Simulation summary

| Formula | Symmetry | System | observed | Method | Remark | Result |
|---|---|---|---|---|---|---|
| famatinite Cu₃SbS₄ | No. 121 | at 8 gigapascals | - | DFT (PBEsol) | doubtful | phonon resistivity ρph perpendicular to c at T = 300 K 95.79 uOhm cm; 300 K lattice-scattering resistivity along c 145.1 uOhm cm; λep 0.288; electron mean free path at 300 K 6.715 nm |
| NbVN₂ | No. 187 | - | - | DFT (r2SCAN) | - | phonon resistivity ρph perpendicular to c at T = 300 K 22.50 uOhm cm; 300 K lattice-scattering resistivity along c 21.30 uOhm cm; λep 0.203; electron mean free path at 300 K 11.57 nm |
| L12 TiPd₃ | - | +1.6% uniaxial strain parallel to [001] | - | DFT (PBEsol) | - | phonon resistivity ρph perpendicular to c at T = 300 K 12.63 uOhm cm; 300 K lattice-scattering resistivity along c 11.37 uOhm cm; λep 0.069; electron mean free path at 300 K 42.97 nm |
| Zr₂AlN MAX phase | - | - | - | DFT (r2SCAN) | - | phonon resistivity ρph perpendicular to c at T = 300 K 22.65 uOhm cm; 300 K lattice-scattering resistivity along c 30.46 uOhm cm; λep 0.392; electron mean free path at 300 K 6.985 nm |
| TaMo2CN2 | P3m1 | on the lattice of TaNb2CN2 | - | DFT (PBEsol) | - | phonon resistivity ρph perpendicular to c at T = 300 K 30.89 uOhm cm; 300 K lattice-scattering resistivity along c 50.43 uOhm cm; λep 0.521; electron mean free path at 300 K 5.101 nm |
| rock-salt TiC | - | +2.4% (001) biaxial strain, out-of-plane dimension fixed | unstrained TiC (Fm-3m): resistivity = 68 μΩ cm (295 K, handbook value); unstrained TiC (face-centred cubic, Fm-3m): resistivity = 68 μΩ cm (298 K) | DFT (r2SCAN) | - | phonon resistivity ρph perpendicular to c at T = 300 K 15.76 uOhm cm; 300 K lattice-scattering resistivity along c 13.94 uOhm cm; λep 0.234; electron mean free path at 300 K 18.09 nm |
| Ru₃Rh | No. 187 | - | - | DFT (r2SCAN) | - | phonon resistivity ρph perpendicular to c at T = 300 K 8.004 uOhm cm; 300 K lattice-scattering resistivity along c 11.32 uOhm cm; λep 0.432; electron mean free path at 300 K 7.260 nm |
| LaIrSi3 | I4mm | +1% biaxial strain in the (001) plane | unstrained LaIrSi3 (BaNiSn3-type tetragonal, I4mm): electron–phonon coupling constant = 0.41 (ceramic, by McMillan's formula, McMillan inversion of heat capacity data) | DFT (PBEsol) | - | phonon resistivity ρph perpendicular to c at T = 300 K 26.84 uOhm cm; 300 K lattice-scattering resistivity along c 25.47 uOhm cm; λep 0.395; electron mean free path at 300 K 7.762 nm |
| hexagonal MgB₂ | - | +1.6% uniaxial strain parallel to [0001] | unstrained MgB2 (AlB2 type, P6/mmm): resistivity = 10 μΩ cm (300 K, clean sample); unstrained MgB2 (P6/mmm): resistivity = 9.6 μΩ cm (polycrystal, 300 K), electron–phonon coupling constant = 0.89 (polycrystal, 87.7% dense, by McMillan's formula, McMillan formula with Tc = 39 K) | DFT (r2SCAN) | - | phonon resistivity ρph perpendicular to c at T = 300 K 7.012 uOhm cm; 300 K lattice-scattering resistivity along c 7.171 uOhm cm; λep 0.699; electron mean free path at 300 K 17.44 nm |
| ZrMoN₂ | No. 187 | - | - | DFT (PBEsol) | doubtful | phonon resistivity ρph perpendicular to c at T = 300 K 73.34 uOhm cm; λep 0.836 |
| Al | - | (111)-plane biaxial strain: -0.8% | unstrained Al (Fm-3m): resistivity = 2.8 μΩ cm (bulk), resistivity = 2.82 μΩ cm (300 K), electron–phonon coupling constant = 0.38 (by McMillan's formula, inverted McMillan formula from Tc and the Debye temperature) | DFT (PBEsol) | - | phonon resistivity ρph perpendicular to c at T = 300 K 2.303 uOhm cm; 300 K lattice-scattering resistivity along c 2.218 uOhm cm; λep 0.396; electron mean free path at 300 K 23.80 nm |
| MAX-phase Ti₂AlN | - | - | resistivity = 34.3 μΩ cm (300 K, residual resistivity ratio 2.8), resistivity = 25 μΩ cm (ceramic) | DFT (PBEsol) | - | phonon resistivity ρph perpendicular to c at T = 300 K 16.52 uOhm cm; 300 K lattice-scattering resistivity along c 22.41 uOhm cm; λep 0.265; electron mean free path at 300 K 8.695 nm |
| purple plague (AuAl₂) | No. 225 | (001)-plane biaxial strain: +2% | unstrained AuAl2 (Fm-3m): resistivity = 8 μΩ cm | DFT (PBEsol) | - | phonon resistivity ρph perpendicular to c at T = 300 K 6.057 uOhm cm; 300 K lattice-scattering resistivity along c 6.433 uOhm cm; λep 0.342; electron mean free path at 300 K 17.98 nm |
| TaHfC₂ | No. 123 | in the TaNbC₂ lattice | - | DFT (PBEsol) | - | phonon resistivity ρph perpendicular to c at T = 300 K 12.83 uOhm cm; 300 K lattice-scattering resistivity along c 10.37 uOhm cm; λep 0.487; electron mean free path at 300 K 8.461 nm |
| hcp Na | - | - | Na (Im-3m): resistivity = 4.88 μΩ cm (298 K), electron–phonon coupling constant = 0.16 (recommended thermodynamic lambda); Na (bcc, Im-3m): resistivity = 4.2 μΩ cm (273 K) | DFT (PBEsol) | - | phonon resistivity ρph perpendicular to c at T = 300 K 3.393 uOhm cm; 300 K lattice-scattering resistivity along c 3.815 uOhm cm; λep 0.187; electron mean free path at 300 K 39.66 nm |
| alpha-Ta₂C | - | +3% strain along [0001], no Poisson relaxation | unstrained Ta2C (P-3m1): resistivity = 49 μΩ cm (293 K) | DFT (PBEsol) | - | phonon resistivity ρph perpendicular to c at T = 300 K 17.56 uOhm cm; 300 K lattice-scattering resistivity along c 15.22 uOhm cm; λep 0.184; electron mean free path at 300 K 16.43 nm |